Computed values

Crystal  Symmetry  Case  observed  Method  Remark  Result
Fe8Al  R-3  (11-26) slab  -  r²SCAN  -  work function φ 4.06 eV
HgCd8Be7O16  I-4  -  -  r²SCANh  -  cell volume per atom 10.9 Å^3/atom
Ti3MoIr  Cmcm  -  -  r²SCAN  -  D_calc 9.19 g/cm3; E_compound − E_competing phases -12 meV/atom; crystal binding energy relative to isolated atoms 5.92 eV per atom; electronic DOS g(EF) 0.35 per eV per atom
SrMg8Hg7Zn16S32  P-42m  -  -  r²SCANh  -  magnetic moment per atom 0.00 μB/atom
beta′-AgZn  -  (110) slab  -  r²SCAN  -  r2SCAN energy change on adsorption of H2O without dissociation -0.23 eV
Na2CdS2  P3m1  (10-12) surface  -  r²SCAN+rVV10  -  surface energy γ 0.46 J/m²
Ca3Ga2O6  I4/mmm  -  -  r²SCAN  -  D_calc 4.39 g/cm3; E_compound − E_competing phases 68 meV/atom; crystal binding energy relative to isolated atoms 5.31 eV per atom
Gd7LuNi8O16  P-1  -  -  HSE06  -  cell volume per atom 15.9 Å^3/atom
gamma-pentaniobium trisilicide  -  (0001) slab  -  r²SCAN  -  work function φ 3.61 eV
Bi2GeTe4  R-3m  -  volume 29.61 Å³/atom (diffraction)  r²SCAN+rVV10  -  cell volume per atom 32.5 Å^3/atom
Mg4Cu  I4/m  -  -  OFR2  -  cell volume per atom 19.0 Å^3/atom
Y20MnSi11  Amm2  -  -  LDA  -  D_calc 4.81 g/cm3; E_compound − E_competing phases 43 meV/atom; electronic DOS g(EF) 0.64 per eV per atom
InGa11Al4P16  I-42m  -  -  r²SCANh  -  formation energy per atom -0.59 eV per atom
Sc4CoZn3  P4/mmm  -  -  revTPSS  -  D_calc 5.22 g/cm3; electronic DOS g(EF) 0.71 per eV per atom
NiRhAs  P4/nmm  (111) slab  -  PET-MAD, on structures that it relaxed and DFT didn't  on (111), next to Ni and Rh  dissociative adsorption barrier of gas-phase N2 (MLIP, on MLIP-relaxed structures) 3.26 eV; MLIP activation barrier Ea for dissociation of adsorbed N2 at MLIP-optimized geometries 3.57 eV; MLIP transition-state energy for N2 dissociation on MLIP-relaxed structures 3.26 eV; N2 dissociation final-state energy EFS (adjacent fragments, ML potential energies and geometries) 2.85 eV
GeTe2 (germanium ditelluride)  I-42d  -  -  a fit to the RPA's screening (on r²SCAN's bands)  -  range-separation parameter 1.14 Å⁻¹
Th4Ge3Se  I4/mmm  -  -  r²SCAN+rVV10  -  bulk modulus 97 GPa
Rb2Pd3PtO6  R-3m  neutral oxygen-site vacancy (VO), O-rich  -  r²SCAN  -  defect formation enthalpy ΔHf 2.51 eV
Ca2GaSbN4  Pmn21  -  -  a calculation of effective masses (r²SCAN on HSE06's structure, without spin-orbit coupling)  -  DOS effective mass of electrons mde 0.23 mₑ; hole density-of-states effective mass 6.63 mₑ; ⟨mh*⟩ 2.98 mₑ; smallest splitting between the lowest and next conduction bands near the conduction band minimum 1.89 eV; electron effective mass in the lightest direction 0.15 mₑ; effective electron mass mn* in the direction of largest mass 0.32 mₑ
double perovskite barium indium tantalate  -  -  -  r²SCAN  -  lowest E_f (antisite pair) 1.07 eV
CeScO3 (cerium scandate)  Pnma  -  -  r²SCAN  -  D_calc 5.90 g/cm3; E_compound − E_competing phases -32 meV/atom; crystal binding energy relative to isolated atoms 7.09 eV per atom
Gd2NiPtO6  P21/c  -  -  r²SCAN  -  bulk modulus 190 GPa
1T-molybdenum disulphide  P-3m1  (20-21) slab  -  r²SCAN+rVV10  perhaps lowered by a distortion  surface energy γ 0.38 J/m²
Heusler Ni2TiGa  Fm-3m  -  -  r²SCAN  -  transport spin polarisation Pt (negative for minority spin) 0.00 %; minimum plasma frequency over all directions 4.11 eV; ωp (maximum over directions) 4.11 eV; resistivity × mean free path (ρλ) 9.4 10⁻¹⁶ Ω m²; ρ0λ along the optimal transport axis 9.4 10⁻¹⁶ Ω m²; ρ0λ along the worst transport axis 9.4 10⁻¹⁶ Ω m²